First-principles data

triclinic C3H3N7S3 in No. 2, under 3 GPa | rVV10 (remark: doubtful: the cell isn't fully relaxed) | volume per atom: 12 Å3/atom
rhombohedral Co3 Ru1 Ta1 Ti1 in No. 160 | GGA-PBEsol | volume per atom: 13 Å3/atom
rhombohedral Ba4 O12 Ru3 Ti1 in No. 166, under 5 GPa | MACE-MPA-0 (machine-learned potential) | volume per atom: 13 Å3/atom
X2-Sc2SiO5 in C2/c | r²SCAN | volume per atom: 12 Å3/atom
wurtzite indium antimonide | r2SCAN+D3(BJ) | volume per atom: 35 Å3/atom; vs expt.: InSb (F-43m): volume = 33.98 Å³/atom (diffraction)
tetragonal Fe3 Ta2 Ti1 in No. 123 | GGA-PBEsol | volume per atom: 13 Å3/atom
MoCu8 in I4/mmm | PET-OMat-S (machine-learned potential) | volume per atom: 12 Å3/atom
trigonal Nb3 Si2 Sn2 Ti1 in No. 164, P-3m1-ordered, unlike-pair fraction 20% | GGA-PBEsol | volume per atom: 19 Å3/atom
tetragonal Fe1 In3 in No. 136 | HSE (remark: doubtful: a missing or small moment may come from starting with too little spin, or none) | volume per atom: 21 Å3/atom
rhombohedral C6 Ge1 Si6 Sn1 in No. 160 | GGA-PBEsol | volume per atom: 12 Å3/atom
In2Al5As4Sb3 in R3m | PET-OMat-S (machine-learned potential) | volume per atom: 28 Å3/atom
Fe4Pt5Ni in P4/mmm, at 1.5 GPa | GGA-PBEsol | volume per atom: 13 Å3/atom
monoclinic C26H12Br4GaS14 in No. 11, -1.6% biaxial strain parallel to (001) | r2SCAN+D3(BJ) | volume per atom: 16 Å3/atom; vs expt.: unstrained C26H12Br4GaS14 (P21/m): volume = 16.26 Å³/atom (298 K, diffraction)
tetragonal zinc tungstate (ZnWO4) in No. 88 | r²SCAN | volume per atom: 11 Å3/atom; vs expt.: ZnWO4 (P2/c): volume = 11.03 Å³/atom (diffraction)
hexagonal B6 Sc1 Ti2 in No. 191 | SevenNet-l3i5 (machine-learned potential) | volume per atom: 9 Å3/atom
orthorhombic Mo1 S8 Ti2 V1 in No. 25 | rev-vdW-DF2 | volume per atom: 18 Å3/atom
alpha-krypton difluoride in No. 139, under 1.5 GPa | HSE06+D3 | volume per atom: 18 Å3/atom
Cs4MgCdGe2 in C2/m | r²SCAN | volume per atom: 42 Å3/atom
ZnSe in R3m | HSE | volume per atom: 23 Å3/atom; vs expt.: ZnSe (F-43m): volume = 22.55 Å³/atom (diffraction)
hexagonal Sn2 Te1 in No. 194 | HSE | volume per atom: 30 Å3/atom
Cs2PbClI3 in Immm | HSE | volume per atom: 51 Å3/atom
trigonal Be1 Hg5 S3 Se3 in No. 156 | r²SCAN | volume per atom: 26 Å3/atom
Tl2TaSCl5 in I4mm | BLYP | volume per atom: 32 Å3/atom
monoclinic Ge4 S1 Se3 in No. 6, -2% strain applied along the [010] axis | rev-vdW-DF2 | volume per atom: 23 Å3/atom